DFT results

## Pt₅GaP (platinum gallium phosphide) [P4/mmm]
hybrid DFT (HSE06) results
volume: 15.0 Å³ per atom

## rock-salt CsF [Fm-3m]
PET-OMAD-S (machine-learned potential) results
volume: 26.3 Å³ per atom
lab value: volume = 27.11 Å³/atom (diffraction)